Simulation summary

crystal & space group & method & lattice constant a [Å] & lattice constant c [Å] & density [g/cm³] & mean distance to the nearest neighbour [Å] & shortest distance between two atoms [Å] & measured \\
\hline
tetragonal CaPd$_2$As$_2$ & I4/mmm & r²SCAN & 4.305 & 10.23 & 7.057 & 2.649 & 2.452 & a = 4.282, c = 10.088 Å (ThCr2Si2-type, collapsed tetragonal, powder XRD) \\